First-principles data

Formula, Space group, System, Method, Remark, Result, experiment
Ge2SSe, -, "sheet, +4.8% biaxial strain in its plane", revPBE, doubtful: it relaxed to a cell whose proportions differ from the given one's by over 8%, computed Eg 1.74 eV, -
MoSSe, P-3m1, +1.5% uniaxial strain along [0001], GW (G0W0@LDA), doubtful, computed Eg 1.18 eV, "MoSSe (P3m1): optical gap 1.78 eV (film, 1 layer, 0 K, photoluminescence of the neutral exciton)"
Sn₂ScKO₆, Pmm2, "(010) biaxial strain, ε = -0.75%", PBE, -, strain energy Es 1.143 meV atom⁻¹; average in-plane stress (σxx + σyy)/2 (tensile > 0) -1.481 GPa, -
In4AlP2As3, C2, -, PET-MAD-S 1.6 (machine-learned potential), -, atomic volume 26.1 Å3/atom, -
ordered Si₀.₅Sn₀.₅, C2/c, "(001) biaxial strain, ε = -0.5%", GFN1-xTB (tight binding), without LO-TO splitting, ω_max(Γ) 521 cm^-1, -
hexagonal HfB₂, -, under an applied pressure of 16 GPa, PBEsol, -, ρ0 × λ (∥ c) 22.63 10⁻¹⁶ Ω m², -
ZnCuPt₂, Fm3̄m, -, PET-MAD-S 1.6 (machine-learned potential), -, atomic volume 13.8 Å3/atom, -
rock-salt GeS, Fm-3m, -, optB88-vdW, -, formation enthalpy -0.43 eV per atom, GeS (Pnma): formation enthalpy -69 kJ/mol (298 K)
Mn₂Cu₂AsP, P4mm, -, SevenNet-l3i5 (machine-learned potential), not the ground state, C44 37.20 GPa, -
CoCu2, I4/mmm, +3.6% shear strain between [001] and [100], PBE, -, average DOS within approximately ±0.2 eV of the Fermi level 0.774 states/eV per atom; average Fermi velocity 3.693 10⁵ m/s; spin polarization around the Fermi energy -61.58 %; maximum spin magnetic moment on a single atom 1.603 μ_B, -
GaCu₂BSi₂, P6̄m2, -, PBEsol, -, formation enthalpy 0.61 eV per atom, -
ZnMnO₂, I4₁/amd, -, AM05, -, average DOS within approximately ±0.2 eV of the Fermi level 0.084 states/eV per atom; spin polarization around the Fermi energy 58.65 %; maximum spin magnetic moment on a single atom 4.432 μ_B, -
SiO₂, I4/mmm, -, PBEsol, -, lattice constant a 8.961 angstrom; lattice parameter c 5.244 angstrom; density ρ 1.896 g/cm³; ⟨dNN⟩ 1.607 angstrom; shortest interatomic distance involving Si 1.605 angstrom, SiO2 (hexagonal quartz-like): density 2.65 g/cm³
AlIn₂P₃, I4̄m2, at the lattice parameters of In₂AlAs₃, PBE0@PBE, -, computed Eg 1.93 eV, -
ordered Sn₀.₈₇₅Si₀.₁₂₅, P3m1, "(101̄0) biaxial strain, ε = -0.75%", r2SCAN+D3(BJ)-ATM, -, strain energy Es 1.178 meV atom⁻¹; average in-plane stress (σxx + σyy)/2 (tensile > 0) -0.776 GPa, -
Sn₂Si₂S₄TeSe₃, -, ultrathin sheet, PBEsol, -, computed Eg 0.00 eV, -